Computed values

LDA predicts that the point defect P_O (next to 2 Ru and 1 W) in WRuO4 (#113) (1 in 16) has a density of electronic states g(E) within roughly 0.4 eV on either side of the Fermi level of 0.283 states/eV per atom. PBE+D4 predicts that B2AsSb (#160) has a mean atomic volume of 16 A^3/atom. RPBE gives a Si2CGe(11-20) slab (#156) (5.2 Å film) a work function of 4.5 eV. LDA gives Sn2GeSi (#160) a calculated VBM–CBM gap of 0.0 eV. HSE06@PBE gives a sheet of 2H-SnS2 (P-3m1) (4 layers) a conduction band minimum below the vacuum level of 5.0 eV. In experiments on SnS2 (P-3m1), the electron affinity is 4.16 eV (single crystal, 300 K, slight surface contamination, possible band bending, XPS and IPES). PBEsol predicts that a (10-10) slab of GaN (about 11 Å thick, with In for the outermost Ga) has a conduction band minimum below the vacuum level of 4.5 eV. PBEsol+SOC predicts that substitutional vanadium on the Ti site in ZrTiInC (#187) (25% V) has a density of electronic states g(E) within roughly 0.4 eV on either side of the Fermi level of 0.416 states/eV per atom. WC predicts that Al5GaAs4Sb2 (Cm) (remark: doubtful) has a direction-averaged hole mass mh (harmonic mean) of 0.184 m₀. WC predicts that a LaRhGe3(100) slab (#107) (4.4 Å film) has a density of electronic states g(E) within roughly 0.2 eV on either side of the Fermi level of 0.691 states/eV per atom. PBEsol predicts that Ti2SnO6 (#21) has a mean atomic volume of 21 A^3/atom. PBE predicts that Li4Cl3Br (R-3m) (remark: without LO-TO splitting) has a highest Γ-point phonon frequency of 379 cm-1. WC gives a SnSi2(010) slab (#44) (6.2 Å film, hydrogen-capped) a conduction band minimum below the vacuum level of 3.7 eV. PBE predicts that the (110) surface of galena (PbS) (Fm-3m) (16.7 Å film) has an ionisation energy of 4.3 eV. When PbS (Fm-3m) is measured, the ionisation energy is 5 eV (photoemission threshold). HSE06@PBE gives the (001) surface of monoclinic ZrO2 (P21/c) (10.4 Å film) a conduction band minimum below the vacuum level of 2.8 eV. As measured, ZrO2 (phase not stated) has an electron affinity of 2.5 eV. WC predicts that a ScAlN2(11-20) slab (#156) (10.0 Å film) (remark: doubtful: it includes the strain energy of another functional's geometry) has a surface formation energy of 1.5 J m-2. PBEsol gives MoW2O9 (#164) (remark: doubtful: the cell and its end members may not have kept one structure) an E_mix (ref. WO3 and MoO3, both Pm-3m) of 1.512 meV atom⁻¹. HSE06@PBE predicts that GaAlO3 (R-3) has a calculated largest energy gap near the Fermi level of 5.889 eV and a calculated energy of the lowest unoccupied state relative to the highest occupied state of 5.889 eV. Experimentally, GaAlO3 (alloy, R-3c) has a band gap of 6.45 eV (film, XPS energy-loss onset). PET-MAD-S 1.6 (machine-learned potential) predicts that LiZn5 (P-62m) has a ΔEf of -0.2 eV atom⁻¹. LDA gives the (101) surface of RuCuAl4 (P4/mmm) (13.4 Å film) (remark: doubtful: it includes the strain energy of another functional's geometry) a surface formation energy of 1.4 J m-2. PBE gives the point defect C_N (next to 6 Zr) in Zr2NbN3 (#164) (1 in 12) (remark: doubtful: it includes the strain energy of another functional's geometry) a substitution energy E_sub of 1.7 eV. r2SCAN predicts that orthorhombic InS has a ΔEf of -0.7 eV atom⁻¹. Measurements on it find a formation enthalpy of -138.1 kJ/mol, or -0.7157 eV/atom (298.15 K). AM05 gives TiVO4 (#65) a density of electronic states g(E) within roughly 0.2 eV on either side of the Fermi level of 0.495 states/eV per atom, an electron spin polarization in an energy window around EF of 98.74 % and a largest local spin magnetic moment μ_spin of 0.935 μB. LDA predicts that the point defect I_S (4-fold site) in KCu4S3 (#123) (1 in 12) has a density of electronic states g(E) within roughly 0.4 eV on either side of the Fermi level of 0.411 states/eV per atom. PBEsol predicts that the (0001) surface of InAu3O2 (R-3m) (6.8 Å film) has a conduction band minimum below the vacuum level of 4.3 eV.